Calculated properties

crystal  space group  functional  calculated Eg [eV]  measured
Be2SnF8  Pbam  HSE  7.6  -
tetragonal HfHO  P4/nmm  HSE  0.0  -
trigonal LaTiRuO6  P312  HSE  2.7  -
Ca2Cu5Co4AuGe4O24  P222  HSE  1.4  -
rhombohedral NaSrOsTcO6  R3  HSE  2.0  -
orthorhombic Zn2HfGeO6  Pbca  r²SCAN  3.1  -
rhombohedral AgNbN2  R-3m  HSE  1.6  -
tetragonal Cs4AgSb2Cl12  P4/mmm  HSEsol  0.0  -
trigonal ZnAlSnSb3  P3m1  r2SCAN+rVV10  0.0  -
trigonal BaPt3Zn2P2  P-3m1  HSE  0.0  -
orthorhombic B5O3N3  Pmmn  HSE  6.2  -
rhombohedral Sn4SeS3  R3  HSE  1.3  SnS0.75Se0.25 (alloy, orthorhombic, Pnma): smallest direct gap = 1.2 eV (film, UV-Vis transmission)
spinel magnesium scandium selenide  -  G0W0 with spin-orbit coupling  2.7  optical gap = 2.3 eV (a weak edge, below a stronger one near 2.8 eV, at 295 K, from a Tauc plot of absorption, on a powder)
monoclinic Y2NiSnSe6  P21/c  r²SCAN  0.6  -
rhombohedral NiHfO3  R-3  r2SCAN+U  4.1  -
Mn2HfSe4  P2/m  r2SCAN+rVV10  0.5  -
tetragonal hafnium sesquioxide  P42/nmc  HSE  0.0  -
monoclinic Ag2AlO(BO3)  P21/c  r²SCAN  1.6  -
In2RuMoSe6  P21/c  r2SCAN+rVV10  0.6  -
cubic InGe5N7  F-43m  HSE  0.0  -
monoclinic CoZn  P21/m  r²SCAN  0.0  -
orthorhombic Al2ZrO5  Pbam  HSE  4.3  -
monoclinic Zn2AuSbO6  P21/c  r2SCAN+rVV10  0.7  -
triclinic NiB3  P-1  r²SCAN  0.0  -
cubic CaTiO3  Pm-3m  r²SCAN  2.3  CaTiO3 (Pnma): band gap = 3.49 eV
triclinic NbOF  P-1  r²SCAN  0.0  -
cubic Ag3B7O13Cl  F-43c  HSE  1.8  -
rhombohedral Co5Ge  R32  r²SCAN  0.0  -
rhombohedral Rb6Ti7Te14  R-3  r²SCAN  0.0  -
Li2Ba8Mn2WTe3O24  R3m  r2SCAN+U  1.0  -
CdNi2O4  I41/amd  r2SCAN+U  0.1  -
tetragonal KMn2P2  I4/mmm  r²SCAN  0.0  -